C14H8O2 (P21/c): calculated and measured properties

### Volume
| source | value | notes |
|---|---|---|
| expt. | 9.81 Å³/atom | 197 K, diffraction |
| expt. | 10.00 Å³/atom | 296 K, diffraction |
| HSE06+D3 | 9.796 Å³/atom | calculated |
| HSE06+D3(BJ) | 10.02 Å³/atom | calculated |
| rVV10 | 9.437 Å³/atom | calculated |
| r2SCAN+rVV10 | 9.11 Å³/atom | calculated |
| r2SCAN+D3(BJ) | 9.392 Å³/atom | calculated |
| PET-OMAD-S+D3(BJ) (machine-learned potential) | 9.529 Å³/atom | calculated |